When D03 Fe3Ga is calculated with PW91, the atomic volume is 12 Å3/atom. Measurements on Fe3Ga (Pm-3m) find a volume of 12.67 Å³/atom (diffraction). When V2W2CN3 (space group #25) (-1% (001) biaxial strain) is calculated with optB88-vdW, the theoretical VBM–CBM gap is 0.0 eV. When ilmenite-type cobalt metatitanate (+1.5% (10-10) biaxial strain) is calculated with DFT (PBE), the lattice constant c is 14.21 Å, the ρ is 4.884 g/cm3, the average nearest-neighbor distance ⟨dNN⟩ is 1.916 Å, the shortest Ti–neighbor distance in the first coordination shell is 1.877 Å, the maximum first-shell Ti–neighbour separation r_max is 2.137 Å and the lattice strain Δd/d0 of the (10-10) planes is -1.356 %. Experiment gives unstrained CoTiO3 (ilmenite type, R-3) a = 5.066, c = 13.918 Å (298 K, X-ray diffraction) and a density of 4.986 g/cm³ (298 K, X-ray diffraction). We ran r2SCAN meta-GGA on CuInGeSe4 (space group #82) (+1% (001) biaxial strain) and found that its lattice strain Δd/d0 of the (001) planes is -1.209 %. We ran DFT (PBE) on Ge3Si (space group R3m) (-2% biaxial strain in the (10-10) plane) and found that its atomic volume is 22 Å3/atom. We ran DFT (PBE) on CrV2CSi (space group #63) and found that its net magnetic moment μ is 0.2 μB/atom. When Fe7Ni (space group #12) is calculated with DFT (PBE) (remark: doubtful: it includes the strain energy of another functional's geometry), the formation energy from the elements is 0.1 eV/atom. When a sheet of InTe is calculated with DFT (PBEsol), the ionization energy is 5.5 eV. When rutile titania (space group #136) (+1% (001) biaxial strain) is calculated with GFN1-xTB (tight binding), the strain energy Es is 1.308 meV/atom and the mean in-plane stress (negative in compression) is 2.265 GPa. When RuNiGe4 (space group #166) is calculated with DFT (PBEsol), the atomic volume is 16 Å3/atom. We ran HSE06 hybrid DFT on a sheet of PtS2 and found that its E_vac − E_CBM is 4.4 eV. When V2WCN2 (space group #6) is calculated with SevenNet-l3i5 (machine-learned potential), the formation energy from the elements is -0.5 eV/atom. When NbMoN2 (space group #156) (under 4 GPa pressure) is calculated with DFT (PBEsol), the density of states within about 0.2 eV of the Fermi energy is 0.609 states/eV per atom. We ran r2SCAN meta-GGA on LaLuAl2O6 (space group #123) (under 7.5 GPa pressure) and found that its electron effective mass is 0.50 m₀. When InGa2SbAs2 (space group #156) is calculated with DFT (PBE), the formation energy from the elements is -0.2 eV/atom. We ran DFT-LDA on Ga3Al3PAs5 (space group #156) (using the In3Al3PAs5 cell parameters) and found that its Debye temperature ΘD from the average sound velocity is 358.4 K. When HfSSe (space group #156) (+1.5% (0001) biaxial strain) is calculated with GW (G₀W₀@PBE), the theoretical min. direct gap is 2.491 eV. When ordered ZrI1.5Br1.5 (space group #6) (under 1.5 GPa pressure) is calculated with PBE+D3(BJ), the lattice parameter a is 6.601 Å, the length of lattice vector b is 6.234 Å, the lattice constant c is 6.823 Å, the ρ is 5.373 g/cm3, the average nearest-neighbor distance ⟨dNN⟩ is 2.759 Å and the shortest I–neighbor distance in the first coordination shell is 2.869 Å. When hexagonal close-packed aluminum (+0.5% (0001) biaxial strain) is calculated with rVV10, the lowest q = 0 optical phonon frequency ν_opt (minus sign if imaginary) is 140.5 cm⁻¹. When La5N4Sb (space group #12) is calculated with PET-MAD-S 1.6 (machine-learned potential), the formation energy from the elements is -1.5 eV/atom. We ran DFT-LDA on ordered Mg0.5Zn0.5Te (space group #156) and found that its atomic volume is 30 Å3/atom. When tetragonal perovskite barium titanium oxide (-0.75% (001) biaxial strain) is calculated with GW (G₀W₀@PBEsol), the theoretical min. direct gap is 3.873 eV. In experiments on unstrained BaTiO3 (tetragonal, P4mm), the smallest direct gap is 3.05 eV (single crystal, 298 K, from k^2 extrapolation, optical absorption edge). When a two-dimensional crystal of PbSnO2 (under an in-plane biaxial strain of +0.8%) is calculated with PBE0@PBE, the E_vac − E_CBM is 1.7 eV. When ordered NaCl0.5Br0.5 (space group #166) (+1% (10-10) biaxial strain) is calculated with MACE-MPA-0+D3(BJ) (machine-learned potential), the strain energy Es is 0.661 meV/atom and the mean in-plane stress (negative in compression) is 0.437 GPa. When Ba2S3 (space group #109) (uniaxially strained by +4.5% along [001], zero transverse strain) is calculated with vdW-DF-cx, the harmonic average of the effective mass of holes over crystal directions is 1.382 m₀, the strain energy Es is 13.39 meV/atom and the axial stress under uniaxial loading (tensile positive) is 3.157 GPa. We ran DFT (PBE) on LaBiAl2O6 (space group #121) and found that its atomic volume is 11 Å3/atom. When Ga3SbN4 (space group #38) (using the Ga3AlN4 cell parameters) is calculated with revTPSS, the density of states within about 0.2 eV of the Fermi energy is 0.253 states/eV per atom. When w-boron nitride (uniaxial strain ε = -1.2% along [1-100]) is calculated with GLLB-SC, the theoretical min. direct gap is 10.79 eV. As measured, BN (hexagonal layered, P63/mmc) has a smallest direct gap of 6.36 eV (film, 300 K, photocurrent excitation spectroscopy). We ran r2SCAN+D3(BJ) on Li4In2PbSn (space group #166) and found that its density of states within about 0.2 eV of the Fermi energy is 0.300 states/eV per atom. We ran DFT (PBE) on Sr2InSbN4 (space group #12) (-0.75% (001) biaxial strain) and found that its atomic volume is 15 Å3/atom. We ran DFT-LDA on Mn2Al2PbSn (space group P4mm) (on the lattice of Mn2Al2PbGe) and found that its net magnetic moment μ is 0.5 μB/atom. When BC2N (space group Pmm2) (+1.5% uniaxial strain along [010]) is calculated with DFT (PBE), the theoretical min. direct gap is 1.709 eV.